First-principles data

PET-MAD-S 1.6 (machine-learned potential) run on ScSeS [C2/m] (remark: without LO-TO splitting) finished: highest zone-center phonon frequency = 304 cm⁻¹
EAM (force field) run on TiPtAuCu [I-4m2] (remark: without LO-TO splitting) finished: highest zone-center phonon frequency = 254 cm⁻¹
DFT (PBEsol) run on Ir4Rh5Ni [P4/mmm] (remark: without LO-TO splitting) finished: highest zone-center phonon frequency = 253 cm⁻¹
DFT (PBEsol) run on ScNb2B4 [Immm] (remark: without LO-TO splitting) finished: highest zone-center phonon frequency = 746 cm⁻¹
MACE-MPA-0 (machine-learned potential) run on CuIn4 [P4/nbm] (remark: without LO-TO splitting) finished: highest zone-center phonon frequency = 144 cm⁻¹
DFT (PBEsol) run on GaAl3As3Sb [P3m1] (remark: without LO-TO splitting) finished: highest zone-center phonon frequency = 370 cm⁻¹
DFT (PBEsol) run on AgCuIn2Se4 [I-42m] (remark: without LO-TO splitting) finished: highest zone-center phonon frequency = 209 cm⁻¹
DFT (PBEsol) run on TiNiGe2 [P4/nmm] (remark: without LO-TO splitting) finished: highest zone-center phonon frequency = 282 cm⁻¹
Stillinger-Weber (force field) run on Hg5S2Se2Te [I-4m2] (remark: without LO-TO splitting) finished: highest zone-center phonon frequency = 339 cm⁻¹
vdW-DF run on CsBaIrH6 [F-43m] (remark: without LO-TO splitting) finished: highest zone-center phonon frequency = 1891 cm⁻¹
MACE-MPA-0 (machine-learned potential) run on YPt2Cu2 [I4/mmm] (remark: without LO-TO splitting) finished: highest zone-center phonon frequency = 186 cm⁻¹
PET-OMat-S (machine-learned potential) run on Mg4PdBi [C2/c] (remark: without LO-TO splitting) finished: highest zone-center phonon frequency = 275 cm⁻¹
DFT (PBEsol) run on VCrMnSi [F-43m] (remark: without LO-TO splitting) finished: highest zone-center phonon frequency = 370 cm⁻¹
SevenNet-0 (machine-learned potential) run on WMo2Cr [P4/mmm] (remark: without LO-TO splitting) finished: highest zone-center phonon frequency = 186 cm⁻¹
EAM (force field) run on CoAg3Al3 [R3m] (remark: without LO-TO splitting) finished: highest zone-center phonon frequency = 278 cm⁻¹
rigid-ion Morse (force field) run on zirconium germanate [I4_1/amd] (remark: without LO-TO splitting) finished: highest zone-center phonon frequency = 1042 cm⁻¹ [measured: ZrGeO4 (I41/a): highest zone-centre phonon = 802 cm⁻¹ (powder, Raman spectroscopy)]